Calculations on magnesium thioaluminate (Fd$\bar{3}$m) with DFT (LDA) yield a lowest zone-center optical phonon frequency (negative if imaginary) of 126.2 1/cm.
Calculations on GeTi$_5$C$_5$Sn (Cm) with DFT-PBEsol yield a ΔE$_f$ of -0.2 eV atom⁻¹.
With DFT-PBE, we obtain for AgCdInSb$_2$ (Cmc2$_1$) (+2% biaxial strain in (001), no Poisson relaxation) a density of states within about 0.2 eV of the Fermi energy of 0.383 states/eV per atom, an E$_{strained}$ − E$_{unstrained}$ of 5.708 meV/atom and a ⟨σ$_∥$⟩ (tension positive) of 1.728 GPa.
With DFT-PBE, we obtain for HfZr2VS8 (P-4m2) a magnetization M of 0.1 Bohr magnetons per atom.
Calculations on Co3NiSi8 (R-3m) (-1% uniaxial strain along [11-20]) with DFT-PBE yield a density of states within about 0.4 eV of the Fermi energy of 0.276 states/eV per atom, an E$_{strained}$ − E$_{unstrained}$ of 0.787 meV/atom and an applied uniaxial stress (σ > 0 for tension) of -1.868 GPa.
Calculations on KAl2Ga (F-43m) with DFT-PBEsol yield a V/N of 21 Å³ per atom.
Calculations on indium monosulfide (Pnma) with PET-OMAD-S (machine-learned potential) yield a V/N of 23 Å³ per atom. Experimentally, it has a volume of 23.28 Å³/atom (diffraction).
Calculations on SnGeSSe (Pm) (-1.5% biaxial strain in the (001) plane) with DFT (LDA) yield a m$_h$* (harmonic average over directions) of 0.282 m_e.
With DFT (r2SCAN), we obtain for AuTe2I (Pmma) a length of lattice vector a of 12.98 angstrom, a b lattice parameter of 4.094 angstrom, a lattice parameter c of 4.806 angstrom, a crystallographic density D$_x$ of 7.532 g/cc, a mean nearest-neighbour distance of 2.891 angstrom and a d$_{min}$(Au–first shell) of 2.713 angstrom. Measurements on it find a = 12.579, b = 4.056, c = 4.741 Å (diffraction, on the paper's own axes).
Calculations on 4H-germanium carbide (P6$_3$mc) (initial symmetry P63mc, configuration 1) with SevenNet-0 (machine-learned potential) yield an energy per atom referenced to the R$\bar{3}$m structure of -162.6 meV/atom.
With vdW-DF, we obtain for theta-tantalum nitride (+0.8% [1$\bar{1}$00] uniaxial strain) a lowest zone-center optical phonon frequency (negative if imaginary) of 492.5 1/cm.
With DFT-PBE, we obtain for Cu3Au-type PtCu$_3$ a ΔE$_f$ of -0.1 eV atom⁻¹. Measurements on it find a formation enthalpy of -43.19 kJ/mol (powder, direct synthesis calorimetry).
With GFN1-xTB (tight binding), we obtain for GeSi$_7$ (R3m) a m$_h$* (harmonic average over directions) of 0.287 m_e.
With MS2, we obtain for Re$_2$MoO$_9$ (Cmmm) (remark: doubtful: it includes the strain energy of another functional's geometry) a ΔE$_f$ of -1.7 eV atom⁻¹.
With DFT-PBEsol, we obtain for GaBiO$_4$ (P3$_1$21) (remark: doubtful: it includes the strain energy of another functional's geometry) a ΔE$_f$ of -0.9 eV atom⁻¹.
Calculations on WMo$_3$ (P4/mmm) with DFT-PBE yield a V/N of 16 Å³ per atom.